At the r2SCAN level, cubic LuAlO3 (Ia-3) shows a V/N of 11 Å³/atom.

According to r2SCAN+rVV10, ilmenite TiSnO3 has a V/N of 15 Å³/atom.

According to r2SCAN, BC2P (I-42d) has a V/N of 8 Å³/atom.

At the r2SCAN level, orthorhombic SnSiN2 (Ima2) shows a V/N of 13 Å³/atom.

According to r2SCAN+U, orthorhombic VO2 (Amm2) has a V/N of 10 Å³/atom. When VO2 (P21/c) is measured, the volume is 9.84 Å³/atom (diffraction).

According to r2SCAN+U, rhombohedral Ag3V2F14 (R-3) has a V/N of 16 Å³/atom.

According to vdW-DF3-opt2, triclinic AgHg2AuO4 (P-1) has a V/N of 15 Å³/atom.

At the r2SCAN level, orthorhombic NaAlGeO4 (Cmc2_1) shows a V/N of 9 Å³/atom.

At the HSE06 level, monoclinic NaSb (P2_1/c) shows a V/N of 30 Å³/atom. Measurements on it find a volume of 29.80 Å³/atom (diffraction).

According to r2SCAN+rVV10, triclinic Ba4(Se2)(HF2)2F4 (P-1) has a V/N of 19 Å³/atom.

According to r2SCAN, GdRhBi (P-62m) has a V/N of 23 Å³/atom.

At the r2SCAN+U level, tetragonal Cs2Rb2V3F10 (I4/mmm) shows a V/N of 16 Å³/atom.

According to HSE06, orthorhombic KNbS3 (Cmc2_1) has a V/N of 29 Å³/atom.

At the PBE level, SmRu (Pm-3m) shows a V/N of 21 Å³/atom.

At the r2SCAN+U level, trigonal K2MnF6 (P-3m1) shows a V/N of 14 Å³/atom.

At the PBE level, monoclinic HfZrSiO6 (C2) shows a V/N of 12 Å³/atom.